Simulation summary

- Sr3Al2P4 (C2/c, #15): r²SCAN mass per unit volume 3.26 g/cm³, decomposition energy (negative if stable) -48 meV atom⁻¹, cohesive energy (E_coh) 4.09 eV atom⁻¹
- HgNi8Co3(PO4)8 (P1, #1): r²SCAN+U volume 11 Å3/atom
- MgVO3(111) surface (Cmcm, #63): r²SCAN E_ads(H) on an anion 0.19 eV
- Ba3InN(101) surface (P4/mbm, #127): r²SCAN E_surf 0.3 J/m²
- Ag3BiSe4 (C2/m, #12): RPBE (remark: relaxed again to a volume 9% larger than its try's) RPBE adsorption energy of H -0.062 eV, ΔE_CO* (RPBE) 0.02 eV, RPBE adsorption energy of H relative to that of CO -0.08 eV
- Ca3Al3SbSi2O14 (P321, #150): a hybrid's calculation of manganese's light (HSE06 ΔSCF on r²SCAN+U's structure, scaled to measurement) emission energy E_em of Mn²⁺ 1.999 eV
- AuIn (Pnma, #62): r²SCAN mass per unit volume 12.18 g/cm³, decomposition energy (negative if stable) 16 meV atom⁻¹, cohesive energy (E_coh) 3.18 eV atom⁻¹, total density of states (TDOS) at E_F 0.28 per eV per atom
- Ga2Si2O7 (C2/c, #15): r²SCAN+rVV10 net magnetic moment μ 0.0 μB per atom